Simulation summary

crystal & symmetry & theory & remark & result & lab value \\
\hline
half-Heusler TiCoSb & F-43m & DFT-PBEsol & without LO-TO splitting & highest Γ-point phonon frequency 265 cm⁻¹ & highest zone-centre phonon 264 cm⁻¹ (half-Heusler, 300 K, Raman spectroscopy) \\
BaPdAlGa & R3m & DFT-r2SCAN & - & volume 25.4 A^3/atom & - \\